Calculations on D023 MnPd3 [I4/mmm] (-1% biaxial strain in the (100) plane) with DFT-r2SCAN yield a volume of 15 A^3/atom. As measured, unstrained MnPd3 (I4/mmm) has a volume of 14.83 Å³/atom (diffraction). With LAK, we obtain for a 2D form of ScSb3Se4Te2 (+1% in-plane uniaxial strain perpendicular to the shortest lattice vector) a harmonic mean of the directional hole effective masses of 0.659 m_0. Calculations on Ni7PtSn8 [P-3m1] (ε_[1-100] = -2.25%, uniaxial) with SOGGA yield a N(E) within ~0.4 eV of EF of 0.465 states/eV per atom. With vdW-DF-cx, we obtain for Mn3FeNi2 [P4/mmm] a magnetization M of 1.9 μB/atom. With optB88-vdW, we obtain for Ni3Co3Ga2 [Pmmm] a N(E) within ~0.2 eV of EF of 1.117 states/eV per atom, a spin polarisation in the vicinity of the Fermi level of -64.46 % and a maximum atom-resolved spin moment of 1.377 μB. Calculations on Hf2VPt [P4/mmm] with PET-OMAD-S (machine-learned potential) yield a ΔHf of -0.5 eV atom⁻¹. With DFT-r2SCAN, we obtain for Ge2MnTe4 [R-3m] a theoretical Eg of 0.0 eV. With DFT-PBEsol, we obtain for ordered Ba0.5Ca0.5TiO3 [Amm2] a harmonic mean of the directional hole effective masses of 1.285 m_0. With MACE-MPA-0 (machine-learned potential), we obtain for CsCaI3 [Cmcm] a Voigt–Reuss–Hill shear modulus of 6.56 GPa, an E_Hill of 16.91 GPa, a polycrystalline Poisson's ratio ν (Hill average) of 0.289, a polycrystalline longitudinal sound velocity of 2.352 km/s, a transverse wave speed cT in a polycrystalline solid of 1.282 km/s and a θD from elastic constants of 118.8 K. Calculations on Y2CoNi4Si3 [P-4m2] (at 6 GPa) with DFT (LDA) yield a magnetization M of 0.2 μB/atom. With PET-OMat-S (machine-learned potential), we obtain for CuBiS [P1] a minimum optical phonon frequency ω_min at the Γ point (imaginary modes negative) of 32.31 cm⁻¹. Calculations on TaC [F-43m] with DFT-HSE06 yield a volume of 14 A^3/atom. Experimentally, TaC (Fm-3m) has a volume of 11.04 Å³/atom (diffraction). Calculations on Ti2Co4Al3 [P-3m1] with DFT-PBEsol yield an elastic stiffness c13 of 86.44 GPa, an elastic stiffness c33 of 339.9 GPa, an elastic stiffness c44 of 46.82 GPa, a maximum atom-resolved spin moment of 0.461 μB, a polycrystalline Poisson's ratio ν (Hill average) of 0.364 and a polycrystalline longitudinal sound velocity of 6.324 km/s. Calculations on La3Al15Zr5O37 [Cc] (in the unit cell of La3Al15Ti5O37) with r2SCAN+D3(BJ) (remark: doubtful: the cells may differ in a second way, such as a distortion that only some of them made, so their differences needn't come from the stated change) yield a theoretical Eg^dir of 4.161 eV. With DFT-PBEsol, we obtain for Ga4Al3PAs6 [R3m] a ΔHf of -0.4 eV atom⁻¹. With HSE12, we obtain for Fe2Pt5Zn [I4/mmm] (AFM stacking of FM (100) layers) a N(E) within ~0.4 eV of EF of 0.293 states/eV per atom and a maximum atom-resolved spin moment of 3.800 μB.